Calculated properties

In6AlAs4Sb3 (space group Imm2, orthorhombic) by DFT (LDA) -> a 4.370 Å, cell parameter along the b axis 4.384 Å, unit-cell edge length c 42.85 Å, density 5.587 g/cm^3, mean NN distance 2.645 Å, shortest bond length from In to its first coordination sphere 2.631 Å
Al7P3As2Sb2 (space group R3m, rhombohedral), ε_biax = -3% in the (0001) plane by DFT (r2SCAN) -> a 3.927 Å, unit-cell edge length c 70.78 Å, density 3.558 g/cm^3, mean NN distance 2.412 Å, shortest bond length from P to its first coordination sphere 2.361 Å, longest P bond length in the first coordination shell 2.392 Å
ordered Zr0.5Ti0.5Si (space group Pmc21, orthorhombic) by DFT (r2SCAN) -> a 3.716 Å, cell parameter along the b axis 10.30 Å, unit-cell edge length c 6.798 Å, density 4.983 g/cm^3, mean NN distance 2.535 Å
LaLuB6C6 (space group R3m, rhombohedral) by DFT (PBEsol) -> a 6.079 Å, unit-cell edge length c 12.55 Å, density 5.589 g/cm^3, mean NN distance 1.659 Å
Pb6CdZnSe8 (space group P2/m), +3% biaxial strain in the (001) plane by DFT (PBE) -> a 7.558 Å, cell parameter along the b axis 4.479 Å, unit-cell edge length c 14.23 Å, density 7.301 g/cm^3, mean NN distance 2.800 Å, shortest bond length from Zn to its first coordination sphere 2.410 Å
GaAlAsSb (space group R3m) by DFT (PBEsol) -> a 4.172 Å, unit-cell edge length c 20.50 Å, density 4.732 g/cm^3, mean NN distance 2.508 Å
dwornikite (H2NiSO5), -1% uniaxial deformation along [001] by DFT (PBE) -> a 6.766 Å, cell parameter along the b axis 7.840 Å, unit-cell edge length c 7.418 Å, density 3.251 g/cm^3, mean NN distance 1.390 Å, shortest bond length from S to its first coordination sphere 1.479 Å [lab value: H2NiSO5 (monoclinic kieserite type (alpha), C2/c): a = 6.829, b = 7.605, c = 7.463 Å (single crystal, 293 K, C2/c setting, single-crystal XRD, on the paper's own axes); unstrained H2NiSO5 (monoclinic, C2/c): density = 3.357 g/cm³ (293 K, X-ray density, powder X-ray diffraction)]
Hf6Fe7Ga16 (space group I4/mmm) by DFT (PBE) -> a 8.609 Å, unit-cell edge length c 12.01 Å
ordered Ba0.5Sr0.5WO4 (space group I-4, tetragonal), ε_biax = +1.5% in the (001) plane by DFT (PBEsol) -> a 5.605 Å, unit-cell edge length c 12.02 Å, density 6.337 g/cm^3, mean NN distance 1.936 Å, shortest bond length from O to its first coordination sphere 1.795 Å, longest O bond length in the first coordination shell 1.798 Å
NbWS3Te (space group P3m1, trigonal) by PBE+D3(BJ) -> a 3.229 Å, unit-cell edge length c 12.73 Å, density 7.231 g/cm^3, mean NN distance 2.498 Å, shortest bond length from Te to its first coordination sphere 2.865 Å, longest Te bond length in the first coordination shell 2.865 Å
LiScSTe (space group Pmm2), -2% biaxial strain in the (001) plane by DFT (PBEsol) -> a 4.091 Å, cell parameter along the b axis 4.868 Å, unit-cell edge length c 4.261 Å, density 4.141 g/cm^3, mean NN distance 2.475 Å, shortest bond length from S to its first coordination sphere 2.396 Å
potassium lithium manganese selenide KLiMn3Se6 (space group C2, monoclinic), at a pressure of 12 GPa by DFT (PBEsol) -> a 5.628 Å, cell parameter along the b axis 10.12 Å, unit-cell edge length c 6.861 Å, density 6.189 g/cm^3, mean NN distance 2.408 Å, average Se-site bond length (3 nearest neighbors) 2.372 Å
Ga7AlAs8 (space group P-4m2) by DFT (PBEsol) -> a 4.008 Å, unit-cell edge length c 22.59 Å, density 5.101 g/cm^3, mean NN distance 2.451 Å
Sr2ZrTiO6 (space group I4/m) by DFT (PBE) -> a 5.682 Å, unit-cell edge length c 8.157 Å, density 5.175 g/cm^3, mean NN distance 2.122 Å
ordered Ge0.5Si0.5C (space group P-4m2, tetragonal) by DFT (PBEsol) -> a 3.156 Å, unit-cell edge length c 4.454 Å, density 4.668 g/cm^3, mean NN distance 1.915 Å
ordered K0.5Li0.5NbO3 (space group R32, rhombohedral) by DFT (PBEsol) -> a 5.477 Å, unit-cell edge length c 13.75 Å, density 4.574 g/cm^3, mean NN distance 2.068 Å
MgHgS2 (space group R3m) by DFT (LDA) -> a 4.063 Å, unit-cell edge length c 19.58 Å, density 5.144 g/cm^3, mean NN distance 2.452 Å, shortest bond length from S to its first coordination sphere 2.426 Å, longest S bond length in the first coordination shell 2.523 Å
GeBiInTe4 (space group I-4m2), at 6 GPa by DFT (PBE) -> a 5.945 Å, unit-cell edge length c 11.55 Å, density 7.378 g/cm^3, mean NN distance 2.881 Å, shortest bond length from In to its first coordination sphere 2.960 Å, longest In bond length in the first coordination shell 2.975 Å
vanadium tantalum niobium oxide VTa2NbO8 (space group Cmm2, orthorhombic) by DFT (PBEsol) -> a 6.731 Å, cell parameter along the b axis 6.797 Å, unit-cell edge length c 5.960 Å, density 7.719 g/cm^3, mean NN distance 1.995 Å, shortest bond length from O to its first coordination sphere 1.981 Å
rock-salt zinc oxide (space group Fm-3m, cubic), ε_biax = +1% in the (111) plane by DFT (PBE) -> a 4.356 Å, density 6.543 g/cm^3, mean NN distance 2.178 Å, shortest bond length from O to its first coordination sphere 2.178 Å, longest O bond length in the first coordination shell 2.178 Å, out-of-plane strain normal to (111) -0.807 % [lab value: unstrained ZnO (rock salt, Fm-3m): density = 6.91 g/cm³; unstrained ZnO (rocksalt, Fm-3m): a = 4.275 Å (powder, 298 K, quenched to 1 bar, X-ray diffraction)]
PtCu (space group P4/mmm), at 3 GPa by DFT (PBEsol) -> a 2.720 Å, unit-cell edge length c 3.544 Å, density 16.38 g/cm^3, mean NN distance 2.615 Å, shortest bond length from Pt to its first coordination sphere 2.615 Å, longest Pt bond length in the first coordination shell 2.720 Å [lab value: PtCu (rhombohedral mineral, R-3m) at ambient pressure: density = 15.63 g/cm³ (calculated from X-ray cell)]
B-Nb2O5 (space group C2/c) by DFT (PBEsol) -> a 12.79 Å, cell parameter along the b axis 4.886 Å, unit-cell edge length c 5.550 Å, density 5.255 g/cm^3, mean NN distance 1.862 Å, lattice angle β of the conventional cell 104.4 degrees [lab value: a = 12.73 Å (crystal structure determination, on the paper's own axes), density = 5.29 g/cm³ (B, X-ray)]
Pb3Sn3STe5 (space group Pmmm), -0.75% uniaxial strain along [001] by DFT (r2SCAN) -> a 4.517 Å, cell parameter along the b axis 6.399 Å, unit-cell edge length c 13.40 Å, density 7.064 g/cm^3, mean NN distance 3.141 Å, shortest bond length from Te to its first coordination sphere 3.165 Å
GeSi2O6 (space group C222, orthorhombic) by DFT (r2SCAN) -> a 5.119 Å, cell parameter along the b axis 9.025 Å, unit-cell edge length c 5.658 Å, density 2.856 g/cm^3, mean NN distance 1.623 Å, shortest bond length from Ge to its first coordination sphere 1.727 Å
Sr2TiSnO6 (space group I4/m) by DFT (PBEsol) -> a 5.585 Å, unit-cell edge length c 8.030 Å, density 5.806 g/cm^3, mean NN distance 2.092 Å, shortest bond length from Ti to its first coordination sphere 1.953 Å, longest Ti bond length in the first coordination shell 1.958 Å
V2CN (space group P-3m1, trigonal) by DFT (PBEsol) -> a 2.775 Å, unit-cell edge length c 10.49 Å, density 6.073 g/cm^3, mean NN distance 2.067 Å, shortest bond length from V to its first coordination sphere 2.059 Å, longest V bond length in the first coordination shell 2.077 Å
zirconium manganese silicide ZrMnSi (space group Pnma, orthorhombic), without spin polarization by DFT (PBEsol) -> a 6.409 Å, cell parameter along the b axis 4.028 Å, unit-cell edge length c 6.859 Å, density 6.536 g/cm^3, mean NN distance 2.467 Å
ordered Hg0.5Cd0.5Se (space group P3m1, trigonal), at a pressure of 4 GPa by DFT (PBE) -> a 4.293 Å, unit-cell edge length c 7.020 Å, density 6.979 g/cm^3, mean NN distance 2.624 Å, shortest bond length from Cd to its first coordination sphere 2.617 Å, longest Cd bond length in the first coordination shell 2.622 Å
titanium tungsten nitride TiWN (space group P31m, trigonal), ε_biax = +2.4% in the (0001) plane by DFT (PBE) -> a 5.263 Å, unit-cell edge length c 4.720 Å, density 10.81 g/cm^3, mean NN distance 2.101 Å, shortest bond length from W to its first coordination sphere 2.089 Å, longest W bond length in the first coordination shell 2.132 Å
TaWCo3Cu (space group R3m), -0.5% biaxial strain in the (0001) plane by DFT (LDA) -> a 4.663 Å, unit-cell edge length c 11.28 Å, density 14.19 g/cm^3, mean NN distance 2.433 Å, shortest bond length from Cu to its first coordination sphere 2.307 Å, longest Cu bond length in the first coordination shell 2.316 Å
Ti2S3O (space group Amm2, orthorhombic), -0.8% uniaxial deformation along [010] by DFT (PBEsol) -> a 3.267 Å, cell parameter along the b axis 8.180 Å, unit-cell edge length c 7.227 Å, density 3.576 g/cm^3, mean NN distance 2.166 Å, shortest bond length from O to its first coordination sphere 1.926 Å
Cd3AlGaSnO8 (space group Cm, monoclinic), ε_biax = -2% in the (010) plane by DFT (PBE) -> a 17.98 Å, cell parameter along the b axis 3.451 Å, unit-cell edge length c 5.845 Å, density 6.284 g/cm^3, mean NN distance 2.007 Å, shortest bond length from Al to its first coordination sphere 1.859 Å